Computed values

vdW-DF predicts that NaLi5Se6 (R32) has a D(E) averaged from about 0.4 eV below to about 0.4 eV above E_F of 0.334 states/eV per atom.
r²SCAN gives Co8InGeAl6 (Fmmm) a D(E) averaged from about 0.4 eV below to about 0.4 eV above E_F of 0.435 states/eV per atom, a spin polarization near the Fermi level of 36.99 % and a maximum spin magnetic moment on a single atom of 0.634 Bohr magnetons.
rSCAN gives Hf3Ta2WN6 (P3m1) a D(E) averaged from about 0.4 eV below to about 0.4 eV above E_F of 0.313 states/eV per atom.
r²SCAN gives Mg3HfIr8 (P3m1) a D(E) averaged from about 0.4 eV below to about 0.4 eV above E_F of 0.574 states/eV per atom.
r²SCAN gives NpSn3 (P4/mmm) a D(E) averaged from about 0.4 eV below to about 0.4 eV above E_F of 0.665 states/eV per atom and a maximum spin magnetic moment on a single atom of 3.839 Bohr magnetons. In the lab, NpSn3 (Pm-3m) shows an ordered moment of 0.28 μB (for Np).
r²SCAN predicts that TiW2AlC2 (P63/mmc) has a D(E) averaged from about 0.4 eV below to about 0.4 eV above E_F of 0.407 states/eV per atom.
PBEsol predicts that Na3SbCo2O6 (C2/m) (spins up-up-down) has a D(E) averaged from about 0.4 eV below to about 0.4 eV above E_F of 0.481 states/eV per atom, a spin polarization near the Fermi level of -30.92 %, a maximum spin magnetic moment on a single atom of 2.549 Bohr magnetons and an energy referenced to the solution from a parallel initial spin alignment of -0.471 meV per Co atom. Experimentally, Na3SbCo2O6 (C2/m) has an ordered moment of 1.79 μB (for Co, 1.5 K, neutron powder diffraction).
BLYP gives In3AsSb2 (P-3m1) (-0.8% uniaxial strain parallel to [0001]) a D(E) averaged from about 0.4 eV below to about 0.4 eV above E_F of 0.550 states/eV per atom.
AM05 gives Ru2Co3Si10 (R-3m) (5 GPa) a D(E) averaged from about 0.4 eV below to about 0.4 eV above E_F of 0.344 states/eV per atom.
r²SCAN gives Ta2MnPd9 (I4/mmm) (-2.4% uniaxial strain parallel to [100]) (remark: not the ground state) a D(E) averaged from about 0.4 eV below to about 0.4 eV above E_F of 0.467 states/eV per atom, a spin polarization near the Fermi level of 7.16 %, a maximum spin magnetic moment on a single atom of 4.403 Bohr magnetons, an E_strained − E_unstrained of 7.660 meV/atom and a uniaxial stress σ (positive in tension) of -7.046 GPa.
PBEsol gives Pb2GeTe4 (P21/m) a D(E) averaged from about 0.4 eV below to about 0.4 eV above E_F of 0.230 states/eV per atom.
PBEsol predicts that BaPdGa (P21/c) (on the lattice of CaPdGa) has a D(E) averaged from about 0.4 eV below to about 0.4 eV above E_F of 0.530 states/eV per atom.
PBEsol gives ZrRuCoGe (P4/nmm) a D(E) averaged from about 0.4 eV below to about 0.4 eV above E_F of 0.539 states/eV per atom and an energy relative to the F-43m ordering of -56.39 meV/atom.
r²SCAN predicts that Cr3Hf2Ta3C8 (P2/m) (+3% uniaxial strain along [001]) (remark: doubtful) has a D(E) averaged from about 0.4 eV below to about 0.4 eV above E_F of 0.342 states/eV per atom, a spin polarization near the Fermi level of 6.17 % and a maximum spin magnetic moment on a single atom of 2.254 Bohr magnetons.
LDA predicts that V3S2Te4 (P3m1) (spins ferromagnetic) has a D(E) averaged from about 0.4 eV below to about 0.4 eV above E_F of 0.876 states/eV per atom, a spin polarization near the Fermi level of -6.93 % and a maximum spin magnetic moment on a single atom of 0.552 Bohr magnetons.
MS0 predicts that TiMnRh2 (Pmmm) has a D(E) averaged from about 0.4 eV below to about 0.4 eV above E_F of 0.385 states/eV per atom and a maximum spin magnetic moment on a single atom of 3.759 Bohr magnetons.
OFR2 gives ZrAuGa (P-6m2) a D(E) averaged from about 0.4 eV below to about 0.4 eV above E_F of 0.349 states/eV per atom.
r²SCAN predicts that Ru2Co8Ni (C2/m) has a D(E) averaged from about 0.4 eV below to about 0.4 eV above E_F of 0.885 states/eV per atom, a spin polarization near the Fermi level of -54.96 % and a maximum spin magnetic moment on a single atom of 2.009 Bohr magnetons.
PBEsol gives MnGa2SbO8 (Cmmm) (15 GPa) a D(E) averaged from about 0.4 eV below to about 0.4 eV above E_F of 0.216 states/eV per atom, a spin polarization near the Fermi level of 80.08 % and a maximum spin magnetic moment on a single atom of 1.852 Bohr magnetons.
OFR2 gives SiSbTe3 (Cm) (Cm site ordering, fraction of unlike pairs = 33%) a D(E) averaged from about 0.4 eV below to about 0.4 eV above E_F of 0.425 states/eV per atom.
LDA predicts that TaW3Se5Te3 (P3m1) has a D(E) averaged from about 0.4 eV below to about 0.4 eV above E_F of 0.452 states/eV per atom.
r2SCAN+D3(BJ) gives Ta2WSnS8 (Cm) (2 GPa) a D(E) averaged from about 0.4 eV below to about 0.4 eV above E_F of 0.331 states/eV per atom.
r²SCAN predicts that Zr8Ir5RhPd2 (Cm) (on the lattice of Zr8Ir5RhCo2) has a D(E) averaged from about 0.4 eV below to about 0.4 eV above E_F of 0.639 states/eV per atom.
vdW-DF2 predicts that InGaAlTe4 (P-4) (P-4 order with 67% unlike pairs) has a D(E) averaged from about 0.4 eV below to about 0.4 eV above E_F of 0.318 states/eV per atom.